Calculated properties

Mg2SiGeO6 in C2/m, no. 12, 1 + 1 superlattice by MACE-MPA-0 (machine-learned potential) => mean atomic volume 9 Å3/atom
gadolinium hydride GdH3 in P6_3/mmc, no. 194 by r2SCAN => mean atomic volume 10 Å3/atom; vs measured: GdH3 (P-3c1): volume 10.13 Å³/atom (diffraction)
rubidium barium phosphide RbBaP in F-43m, no. 216 by vdW-DF-cx => mean atomic volume 38 Å3/atom
Ti-Al-Pt compound Ti2Al3Pt3 in R-3m, no. 166, 2 + 2 superlattice by PET-OMat-S (machine-learned potential) => mean atomic volume 15 Å3/atom